Simulation summary

In experiments on ScBr3 (R-3), the formation enthalpy is -742.7 kJ/mol (298.15 K). scandium bromide (R3̄, #148) was studied in r2SCAN+rVV10, where its heat of formation equals -1.96 eV atom⁻¹.
Sr₈Pt₈PoTe₇O₄₈ (P312, #149) was studied in r2SCANh, where its heat of formation equals -1.53 eV atom⁻¹.
2H-copper aluminum oxide was studied in DFT-r2SCAN, where its heat of formation equals -2.29 eV atom⁻¹.
Ca3YIn4 (P4/mmm) was studied in DFT-r2SCAN, where its heat of formation equals -0.59 eV atom⁻¹.
In the lab, Cr3C2 (Pnma) shows a formation enthalpy of -87.8 kJ/mol (orthorhombic, 298 K). Within DFT-r2SCAN, chrome carbide (Pnma, #62) is found to have a heat of formation of 0.00 eV atom⁻¹.
ordered CuIn₀.₅Al₀.₅SeS (P1, #1) was studied in r2SCANh, where its heat of formation equals -0.78 eV atom⁻¹.
Within r2SCAN+rVV10, In₅P₃S₃ (Cm, #8) is found to have a heat of formation of -0.50 eV atom⁻¹.
Within r2SCAN+rVV10, PbGeS2 (Pmn21) is found to have a heat of formation of -0.44 eV atom⁻¹.
Experimentally, ZrPd3 (P63/mmc) has a formation enthalpy of -338 kJ/mol. ZrPd₃ (Pm3̄m, #221) was studied in DFT-r2SCAN, where its heat of formation equals -0.82 eV atom⁻¹.
Within r2SCAN+rVV10, CNSOF5 (Pnma) is found to have a heat of formation of -1.19 eV atom⁻¹.
La₈Sc₇InO₂₄ (P1̄, #2) was studied in DFT-HSE06, where its heat of formation equals -3.54 eV atom⁻¹.
BaIn₆ (P4/nbm, #125) was studied in DFT-r2SCAN, where its heat of formation equals -0.34 eV atom⁻¹.
Au₂Sn₃ (P6₃/mmc, #194) was studied in DFT-r2SCAN, where its heat of formation equals -0.08 eV atom⁻¹.
Ag₈CuAs₇Se₁₆ (P1̄, #2) was studied in r2SCANh, where its heat of formation equals -0.09 eV atom⁻¹.
Within DFT-r2SCAN, Pb₃TiO₅ (P1, #1) is found to have a heat of formation of -1.83 eV atom⁻¹.
tantalum diphosphide (C2/m, #12) was studied in DFT-r2SCAN, where its heat of formation equals -0.75 eV atom⁻¹.
Within r2SCAN+rVV10, monoclinic perovskite bismuth scandate is found to have a heat of formation of -2.61 eV atom⁻¹.
Within DFT-r2SCAN, LiYSiO4 (Pnma) is found to have a heat of formation of -3.25 eV atom⁻¹.
Fe₃Ir₁₃ (Im3̄m, #229) was studied in DFT-r2SCAN, where its heat of formation equals -0.07 eV atom⁻¹.
Within DFT-r2SCAN, Ca4P2O (I4/mmm) is found to have a heat of formation of -1.91 eV atom⁻¹.
Within DFT-r2SCAN, CaPtGa₃ (I4mm, #107) is found to have a heat of formation of -0.72 eV atom⁻¹.
As measured, Dy2O3 (Ia-3) has a formation enthalpy of -3.861 eV/atom (298 K). Dy2O3 (P-3m1) was studied in DFT-r2SCAN, where its heat of formation equals -3.86 eV atom⁻¹.
CuSbS (Pnma, #62) was studied in DFT-r2SCAN, where its heat of formation equals -0.20 eV atom⁻¹.
Within r2SCAN+rVV10, Th₂CN (R3̄m, #166) is found to have a heat of formation of -1.14 eV atom⁻¹.